Calculated properties

PET-OMat-S+D3(BJ) (machine-learned potential) predicts that Cd4SeTeS2 (space group Amm2) (-1.6% biaxial strain in the (100) plane) has a volume per atom of 27.9 Å^3/atom.
r2SCAN gives Mg3Lu4Ga (space group No. 123) a volume per atom of 24.3 Å^3/atom.
r2SCAN gives CsRbCu2SbP (space group No. 164) a volume per atom of 29.2 Å^3/atom.
PET-OMAD-S (machine-learned potential) predicts that Hf3Ti3CoSeS (space group No. 174) has a volume per atom of 16.0 Å^3/atom.
Stillinger-Weber (force field) predicts that Hg8SeTe7 (space group No. 25) (+2.4% biaxial strain in the (001) plane) has a volume per atom of 33.5 Å^3/atom.
SevenNet-l3i5 (machine-learned potential) gives Fe3Co3Ni (space group No. 107) (+1.2% biaxial strain in the (110) plane) (remark: doubtful: it relaxed to a cell whose proportions differ from the given one's by over 8%) a volume per atom of 11.5 Å^3/atom.
GFN1-xTB (tight binding) predicts that Ti2V2CN3 (space group No. 65) (+3.6% uniaxial strain along [001]) has a volume per atom of 8.5 Å^3/atom.
r2SCAN gives Rb2TiClBr5 (space group No. 107) a volume per atom of 31.9 Å^3/atom.
HSE06 gives Hf3Ta4TiSi4 (space group No. 38) (+2% biaxial strain in the (001) plane) a volume per atom of 17.3 Å^3/atom.
MACE-MPA-0 (machine-learned potential) gives Ni5PdGe3 (space group No. 38) a volume per atom of 12.6 Å^3/atom.
r2SCAN predicts that Tl5AgO2Te (space group No. 123) has a volume per atom of 29.5 Å^3/atom.
As measured, As2S3 (P21/c) has a volume of 23.38 Å³/atom (diffraction). rev-vdW-DF2 predicts that As2S3 (space group P21/m) has a volume per atom of 22.0 Å^3/atom.
r2SCAN gives Zr6MoCu (space group No. 47) a volume per atom of 20.6 Å^3/atom.
PBEsol gives V4FeIr5 (space group No. 123) a volume per atom of 13.3 Å^3/atom.
HSE06 predicts that lutetium orthoaluminate (space group No. 160) has a volume per atom of 10.0 Å^3/atom.
r2SCAN predicts that Cs4Ag2AsBi (space group No. 38) has a volume per atom of 40.9 Å^3/atom.
When FeNi (P4/mmm) at ambient pressure is measured, the volume is 11.49 Å³/atom (diffraction). PBEsol predicts that L10 FeNi (at 2 GPa) has a volume per atom of 10.6 Å^3/atom.
Experiment gives unstrained Pt (Fm-3m) a volume of 15.08 Å³/atom (diffraction). GFN1-xTB (tight binding) gives fcc platinum (-1.2% uniaxial strain along [001]) a volume per atom of 17.3 Å^3/atom.
PET-OMAD-S (machine-learned potential) gives Sn4GeSi3 (space group No. 156) a volume per atom of 27.0 Å^3/atom.
HSE06 gives VCu (space group P4/mmm) a volume per atom of 12.3 Å^3/atom.
In experiments on C10H12N2O8S2 (P-1) at ambient pressure, the volume is 10.53 Å³/atom (diffraction). PET-OMAD-S+D3(BJ) (machine-learned potential) predicts that C10H12N2O8S2 (space group No. 2) (at 0.5 GPa) has a volume per atom of 9.8 Å^3/atom.
PBEsol predicts that In3Al2Sb3As2 (space group Cm) (+1% biaxial strain in the (001) plane) has a volume per atom of 29.9 Å^3/atom.
Experimentally, In2O3 (R-3c) has a volume of 12.61 Å³/atom (diffraction). r2SCAN predicts that diindium trioxide (space group No. 12) has a volume per atom of 12.3 Å^3/atom.
PET-OMAD-S+D3(BJ) (machine-learned potential) predicts that Ga4AlP5 (space group R3m) has a volume per atom of 19.6 Å^3/atom.
PET-OMat-S (machine-learned potential) gives Ca4Te3S (space group No. 221) a volume per atom of 30.6 Å^3/atom.
PBEsol predicts that Li6PO5I (space group No. 216) has a volume per atom of 11.4 Å^3/atom.
As measured, C34H44 (P-1) at ambient pressure has a volume of 8.63 Å³/atom (223 K, diffraction). HSE06+D3 gives C34H44 (space group No. 2) (at 4.5 GPa) a volume per atom of 6.7 Å^3/atom.
HSE06 predicts that MnCdAl2 (space group I4/mmm) (remark: not the ground state; doubtful) has a volume per atom of 18.0 Å^3/atom.
r2SCAN gives GaSiGe2C3N (space group Pm) a volume per atom of 11.4 Å^3/atom.
Experiment gives C14H14N4O6 (P-1) at ambient pressure a volume of 9.09 Å³/atom (100 K, diffraction). PET-OMat-S+D3(BJ) (machine-learned potential) gives C14H14N4O6 (space group No. 2) (at 6 GPa) a volume per atom of 7.4 Å^3/atom.
As measured, Ti2N (P42/mnm) has a volume of 12.37 Å³/atom (diffraction). rVV10 predicts that anti-rutile dititanium nitride has a volume per atom of 12.6 Å^3/atom.
In experiments on unstrained Na5NpO6 (C2/m), the volume is 13.07 Å³/atom (298 K, diffraction). PBEsol predicts that Na5NpO6 (space group No. 12) (+1.5% biaxial strain in the (100) plane) has a volume per atom of 13.2 Å^3/atom.